NaZnP [P4/nmm] by hybrid DFT (HSE06) → calculated band gap 1.73 eV
BaCuSeF [P4/nmm] by hybrid DFT (HSE06) → calculated band gap 2.61 eV [measured: band gap = 3.0 eV (optical measurement)]
tin(II) chloride fluoride [#62] by HSE06+D3 → calculated band gap 4.21 eV
Np2Se4S [P42/nmc] by DFT (r2SCAN) → calculated band gap 0.00 eV
CoNi3Li2O8 [#2] by r²SCAN+U → calculated band gap 0.23 eV
barium titanate [#63] by r²SCANh → calculated band gap 4.75 eV [measured: BaTiO3 (P4mm): band gap = 3.2 eV (undoped)]
ZnPbF4 [#88] by hybrid DFT (HSE06) → calculated band gap 5.75 eV
Mg4K3Se4Br3 [#36] by r²SCANh → calculated band gap 3.51 eV
PtMgH6 [#225] by hybrid DFT (HSE06) → calculated band gap 3.02 eV
HfZnN2 [#156] by hybrid DFT (HSE06) → calculated band gap 3.37 eV
WTaRbO6 [#74] by hybrid DFT (HSE06) → calculated band gap 4.23 eV [measured: WTaRbO6 (Fd-3m): band gap = 3.8 eV (powder)]
Li5CsS3 [#63] by DFT (r2SCAN) → calculated band gap 4.08 eV
SrBa2Cl6 [#71] by r²SCAN0 → calculated band gap 7.75 eV
ThI2Br2 [#74] by hybrid DFT (HSE06) → calculated band gap 3.39 eV
Zr2Ni2AlSb [R3m] by DFT (r2SCAN) → calculated band gap 0.55 eV
Ta2TiZnO8 [#3] by r²SCANh → calculated band gap 4.05 eV
AgTmF4 [#11] by DFT (r2SCAN) (remark: 4f levels left out) → calculated band gap 2.97 eV
double perovskite WZnCa2O6 by DD-r²SCANH with spin-orbit coupling → calculated band gap 5.34 eV
rock-salt aluminum nitride by hybrid DFT (HSE06) → calculated band gap 6.14 eV [measured: AlN (adamantine, P63mc): band gap = 6.2 eV (300 K)]
alpha-Cu2BaSe2 by hybrid DFT (HSE06) → calculated band gap 1.74 eV [measured: band gap = 1.63 eV (diffuse reflectance)]
CdNa2Te2 [#115] by HSEsol → calculated band gap 2.10 eV
calcium borohydride [#118] by hybrid DFT (HSE06) → calculated band gap 7.20 eV
Al3Pt2K [#164] by DFT (r2SCAN) → calculated band gap 0.00 eV
Ru4KP4 [#65] by r²SCAN+rVV10 → calculated band gap 0.00 eV
OsNiNaO4 [#13] by r²SCAN+U → calculated band gap 1.07 eV
rubidium telluride [#70] by hybrid DFT (HSE06) → calculated band gap 1.95 eV [measured: Rb2Te (phase not stated): band gap = 3.3 eV]
magnesium indium selenide [#121] by an optimally tuned hybrid with spin-orbit coupling → calculated band gap 2.36 eV
NbIrB [Pnma] by DFT (PBE) → calculated band gap 0.00 eV
CrAlO4H2 [#164] by hybrid DFT (HSE06) → calculated band gap 5.33 eV
FeMnTi [#63] by DFT (PBE) → calculated band gap 0.00 eV
indium phosphide by HSEsol → calculated band gap 1.41 eV [measured: band gap = 1.35 eV (300 K)]
V2CO [#166] by DFT (PBE) → calculated band gap 0.00 eV